Calculations on phosphorus on the oxygen site (site 3 of 3) in Cr₃NaO₈ (space group C2/m, No. 12) (substituted fraction x = 1/24) with DFT-LDA (remark: doubtful: it includes the strain energy of another functional's geometry) yield an energy of substitution of 5.21 eV.

Calculations on the (100) surface of YPd2Au8 (space group C2/m) (14.4 Å film) with DFT (r2SCAN) yield a surface energy σ of 1.16 J/m².

Calculations on Ni₂CoFe₂(0001) surface (space group R-3m, No. 166) (d_slab = 10.1 Å) with PET-OMat-S (machine-learned potential) yield a surface energy σ of 1.77 J/m².

Calculations on Nb₂Ti₂CN₃ (space group P4/mmm, No. 123) with MACE-MPA-0 (machine-learned potential) yield a bulk elastic modulus of 279 GPa.

Calculations on the (100) surface of KLiZnO2 (space group C2/m) (9.3 Å film) with DFT (r2SCAN) yield an IP of 2.95 eV.

With hybrid DFT (HSE06), we obtain for ordered In₀.₅Ga₀.₅F₃(11-20) surface (space group R-3, No. 148) (d_slab = 10.3 Å) an electron affinity of 5.90 eV.

Experimentally, ThPt2 (I4/mmm) has a band gap of 0 eV (metallic, no gap). With HLE17, we obtain for ThPt2 (space group I4/mmm) a computed energy gap of 0.00 eV.

Calculations on Bi substituting for Ge (site 4 of 4) in SnGe (space group Cm) (1 in 16) with DFT-LDA yield an electronic density of states near the Fermi level (within about 0.4 eV) of 0.195 states/eV per atom.